Computed values

Crystal & Space group & Case & lab value & Method & Remark & Result \\
\hline
beta-Si3N4 & P63/m & -3% uniaxial strain along [1-100], other dimensions held & unstrained Si3N4 (P63/m): highest zone-centre phonon 1047 cm⁻¹ (Raman) & DFT (PBE) & without LO-TO splitting & top optical phonon 1061 cm-1 \\
GeHfO4 & Cmmm & - & - & DFT (PBEsol) & - & hole mass (harmonic mean over directions) 1.674 m_e \\
WMoS4 & Pm & - & - & GFN1-xTB (tight binding) & - & density of states within about 0.4 eV of the Fermi level 0.335 states/eV per atom \\
lanthanum iron titanium oxide La2FeTiO6 & P4/mmm, no. 123 & at 3 GPa & - & DFT (PBE) & - & density of states within about 0.2 eV of the Fermi level 0.277 states/eV per atom; spin polarisation near the Fermi level -67.45 %; largest spin moment on one atom 2.952 μB \\
cobalt nickel silicide Co2NiSi6 & I4/mmm, no. 139 & - & - & PET-OMat-S (machine-learned potential) & - & volume 12.9 Å³/atom \\
barium manganese oxide Ba2Mn6O13 & C2/m, no. 12 & - & - & PBE+U & - & net moment 0.95 μB/atom \\
ordered Mg0.5Zn0.5O & Cmmm, no. 65 & +0.8% equibiaxial strain in (001) & - & DFT (PBE) & - & energy relative to the unstrained cell 0.683 meV/atom; mean in-plane stress, positive in tension 1.105 GPa \\
HfCl4 & P2/c & +4.5% shear strain between [010] and [001] & - & DFT-LDA & - & energy relative to the unstrained cell 2.131 meV/atom; shear stress 0.625 GPa \\
Sn3S2Se4 & P-3m1, no. 164 & - & - & PET-OMat-S+D3(BJ) (machine-learned potential) & - & volume 24.6 Å³/atom \\
AlAsO4 & I-4 & -1% uniaxial strain along [001] & unstrained AlAsO4 (trigonal, P3121): density 3.359 g/cm³ & DFT (PBEsol) & - & lattice constant a 5.142 Å; lattice constant c 7.489 Å; density 2.783 g/cm³; mean distance to the nearest neighbour 1.706 Å; shortest distance from As to its first shell of neighbours 1.696 Å; longest distance from As to its first shell of neighbours 1.696 Å \\
bismuth tantalum carbide BiTaC2 & P63mc, no. 186 & - & - & PET-OMAD-S+D3(BJ) (machine-learned potential) & doubtful: it relaxed to a cell whose proportions differ from the given one's by over 8% & volume 17.3 Å³/atom \\
fluorite CaF2 & - & biaxially strained by +1% in the (111) plane, cell otherwise fixed & unstrained CaF2 (Fm-3m): band gap 11.6 eV & GW (G0W0@PBE) & - & calculated band gap 10.81 eV \\
lanthanum aluminum germanide LaAlGe & I41md, no. 109 & - & volume 23.23 Å³/atom (diffraction) & r2SCAN meta-GGA & - & volume 23.5 Å³/atom \\
Ba3Fe2Mn3O12 & P-62m & - & - & PBE+U & - & energy of formation -1.99 eV/atom \\
HfMoN2 & P-6m2 & - & - & RPBE & - & energy of formation -0.60 eV/atom \\
In4PAs3 & R3m & +1.5% biaxial strain in the (0001) plane & - & DFT (PBEsol) & - & energy relative to the unstrained cell 4.389 meV/atom; mean in-plane stress, positive in tension 1.690 GPa \\
indium gallium aluminum phosphide In2Ga2AlP5 & R3m, no. 160 & - & - & DFT (PBEsol) & - & volume 22.2 Å³/atom \\
IrMoO5 & Amm2 & - & - & DFT (PBE) & - & density of states within about 0.2 eV of the Fermi level 0.265 states/eV per atom \\
MoSeTe & P-6m2, no. 187 & +1% equibiaxial strain in (0001) & - & DFT-LDA & - & calculated band gap 0.49 eV \\
ordered Cd0.25Zn0.75S & P3m1, no. 156 & - & - & r2SCAN meta-GGA & without LO-TO splitting & top optical phonon 344 cm-1 \\
ordered Ta0.5Nb0.5W & Pmmm, no. 47 & - & - & PET-MAD-S 1.6 (machine-learned potential) & - & energy of formation -0.05 eV/atom \\
ordered Zr0.75Ti0.25S2 & Amm2, no. 38 & - & - & HSE06 hybrid DFT & - & calculated band gap 1.29 eV \\
GeSi2O6 & C2, no. 5 & ε_[001] = +1.2%, uniaxial & - & DFT-LDA & - & mean electron mass 0.59 m_e \\
tantalum molybdenum nitride TaMoN & I-4m2, no. 119 & - & - & r2SCAN meta-GGA & - & energy of formation -0.74 eV/atom \\